First-principles data

compound, space group, theory, computed band gap [eV], experiment
ilmenite-type TiSnO3, "R-3, No. 148", HSE06+D3, 1.71, "band gap = 1.82 eV (powder, diffuse reflectance)"
Cs2PdCd6, "P-3m1, No. 164", r2SCAN meta-GGA, 0.00, -
HgZnO2, "P6_3/mmc, No. 194", HSE06 hybrid DFT, 2.24, -
Ta2O3F4, Cmcm, HSE06 hybrid DFT, 4.65, -
stannite-type Cu2CdSnTe4, -, HSE06+D3, 0.87, -
TlPaO3, "Pm-3m, No. 221", HSE06 hybrid DFT, 4.13, -
BiTh3O5, "P4/nmm, No. 129", r2SCAN+rVV10, 0.00, -
ThNCl, "P4/nmm, No. 129", HSE06 hybrid DFT, 3.54, band gap = 3.79 eV (UV-vis diffuse reflectance)
Ba5Pd4As4, "Immm, No. 71", DFT (PBEsol), 0.00, -
pyrochlore Cd2Ta2O7, -, r2SCAN meta-GGA, 2.65, band gap = 3.35 eV
ThCo2P2, "I4/mmm, No. 139", r2SCAN meta-GGA, 0.00, -
Ac2(AsO3)(AsO4), "Pm, No. 6", GW (G₀W₀@r2SCAN), 5.56, -